Computed values

According to DFT (PBEsol), CoPtNi2Si4 (0 0 1) (P21/m) (7.7 Å thick film) has a density of states within about 0.2 eV of the Fermi level of 0.462 states/eV per atom.

According to DFT (PBEsol), the (100) surface of Cd3SSe2 (Imm2) (6.5 Å film) (remark: doubtful: it includes the strain energy of another functional's geometry) has a surface energy of 0.5 J/m2.

At the DFT (PBE) level, the neutral oxygen vacancy (site 2 of 2) in barium zirconate (Cmmm) (30-atom simulation cell, +1.2% equibiaxial strain parallel to (110)) shows a mean outward shift of the defect site's first shell of neighbours of 0.033 Å and a largest shift of a host atom of 0.056 Å.

According to DFT (r2SCAN), GaAl2Bi3 (0 1 0) (Imm2) (6.7 Å thick film) has a mean distance to the nearest neighbour of 2.753 Å, a distance between the film's outermost nuclei of 5.057 Å and a shortest distance between two atoms of 2.742 Å.

At the DFT (r2SCAN) level, B2 MgSc (1 1 0) (10.1 Å thick film) shows a density of states within about 0.2 eV of the Fermi level of 1.394 states/eV per atom.

At the PBE+D3 level, a sheet of GaS (R3m) (1 layer) shows an electron affinity of 3.5 eV.

At the HSEsol level, GaAl2N3 (Cm) shows a calculated widest gap near the Fermi level of 4.406 eV and a calculated gap between filled and empty levels of 4.406 eV. Experiment gives GaAl2N3 (alloy, P63mc) a band gap of 4.87 eV (film, optical transmittance and reflectance).

According to DFT (PBEsol), SnSiO4 (C2221) has a lowest optical phonon at the zone centre (negative if imaginary) of 62.20 cm⁻¹ and a mean electronic relative permittivity of 2.819.

At the DFT (PBEsol) level, TiS (P63/mmc) shows a volume of 14 Å³/atom. When it is measured, the volume is 15.18 Å³/atom (diffraction).

According to HSEsol, Si3GeSn2 (1 0 0) (I-4m2) (H-terminated 8.3 Å slab) has an ionization potential of 4.9 eV.

At the rev-vdW-DF2 level, a two-dimensional (2D) nanosheet of 2H-tungsten ditelluride (P63/mmc) (2L) shows a mean distance to the nearest neighbour of 2.742 Å, a height between the outermost atoms of 10.72 Å and a mean spacing of the layers of 7.072 Å.

According to DFT (r2SCAN), a carbon-on-nitrogen substitution (site 1 of 6) in TiTaNb4N6 (P3m1) (doped with 5.56% carbon) has a density of states within about 0.4 eV of the Fermi level of 0.296 states/eV per atom.